LiGaS2 (space group Amm2); DFT-PBEsol; density: 2.926 g/cm³; mean distance to the nearest neighbour: 2.267 Å; lattice constant a: 7.745 Å; lattice constant b: 7.663 Å; lattice constant c: 10.77 Å; vs experimental value: LiGaS2 (Pna21): density 2.94 g/cm³ (calculated X-ray density)
Mg-Zn compound MgZn8 (space group I4/mmm, #139); DFT-PBEsol; volume: 15 Å³ per atom
Ru-Co-Ni compound RuCo2Ni (space group Cm, #8); optPBE-vdW; density of states within about 0.2 eV of the Fermi level: 1.484 states/eV per atom; mean Fermi velocity: 2.417 10⁵ m/s; spin polarisation near the Fermi level: -7.42 %; largest spin moment on one atom: 1.209 μB
CoPd5 (space group Cmmm); BLYP; density of states within about 0.2 eV of the Fermi level: 1.462 states/eV per atom; spin polarisation near the Fermi level: -58.43 %; largest spin moment on one atom: 2.139 μB
Mo2SbTe3 (space group P-3m1); r2SCAN+rVV10; density of states within about 0.4 eV of the Fermi level: 0.728 states/eV per atom
Ti6O (space group P-31c), +2% biaxial strain in the (0001) plane; DFT-r2SCAN; volume: 16 Å³ per atom; vs experimental value: unstrained Ti6O (P-31c): volume 15.49 Å³/atom (diffraction)
Al2Ga2STe5 (space group Cm, #8); DFT-HSE06; theoretical band gap: 0.8 eV
lanthanum zirconium oxide (La2Zr2O7) (space group P2_1, #4); DD-RSH-CAM+SOC; theoretical band gap: 6.7 eV